Calculated properties

smithsonite (ZnCO<sub>3</sub>) by PET-OMAD-S (machine-learned potential) -> bulk modulus 127 GPa; vs experiment: bulk modulus = 124 GPa (compression equation of state)
elpasolite K<sub>2</sub>NaInF<sub>6</sub> by CHGNet 0.3.0 (machine-learned potential) -> bulk modulus 35 GPa
NaCl-type CsBr by GGA-PBE -> bulk modulus 10 GPa; vs experiment: CsBr (Pm-3m): bulk modulus = 16.7 GPa
BaZn (R-3m) by GGA-PBEsol -> bulk modulus 24 GPa
Al<sub>2</sub>AsSb (P-4m2) by GGA-PBEsol -> bulk modulus 62 GPa
cubic BaSnO3 (Pm-3m), at 10 GPa by PET-OMAD-S (machine-learned potential) -> bulk modulus 192 GPa; vs experiment: BaSnO3 (cubic, Pm-3m) at ambient pressure: bulk modulus = 146 GPa (ceramic)
beta-cristobalite SiO<sub>2</sub> (I-42d), -1.5% biaxial strain in the (001) plane by GGA-PBEsol -> bulk modulus 25 GPa; vs experiment: unstrained SiO2 (P42/mnm): bulk modulus = 300 GPa (polycrystal, ultrasonic velocities and Archimedes density)
cubic KTaO<sub>3</sub>, at 6 GPa by GGA-PBEsol -> bulk modulus 230 GPa; vs experiment: KTaO3 (Pm-3m) at ambient pressure: bulk modulus = 230 GPa
Ga<sub>2</sub>InAs<sub>2</sub>Sb (I-4m2) by PET-OMAD-S (machine-learned potential) -> bulk modulus 54 GPa
B2 YAg by PET-OMAD-S (machine-learned potential) -> bulk modulus 68 GPa; vs experiment: bulk modulus = 70.1 GPa (single crystal, from measured single-crystal elastic constants)
rocksalt AgBr (Fm-3m) by GGA-PBEsol -> bulk modulus 53 GPa; vs experiment: bulk modulus = 40.6 GPa (rock salt, single crystal, from stiffness constants)
TiTaMo<sub>2</sub> (Fm-3m) by PET-MAD-S 1.6 (machine-learned potential) -> bulk modulus 173 GPa